Calculated properties

C₃Ge₃Si₄ (Imm2)
functional: PBE
atomic volume: 15.3 Å³ per atom

B1 zinc oxide
functional: MACE-MPA-0+D3(BJ) (machine-learned potential)
compression modulus: 195 GPa
lab value: bulk modulus = 202.5 GPa (powder, 300 K, high-pressure X-ray diffraction)